Simulation summary

| crystal | space group | method | calculated band gap [eV] | expt. |
|---|---|---|---|---|
| LaPtGe | P63/mmc | DFT (PBEsol) | 0.00 | LaPtGe (I41md): band gap 0 eV (a metal, no gap) |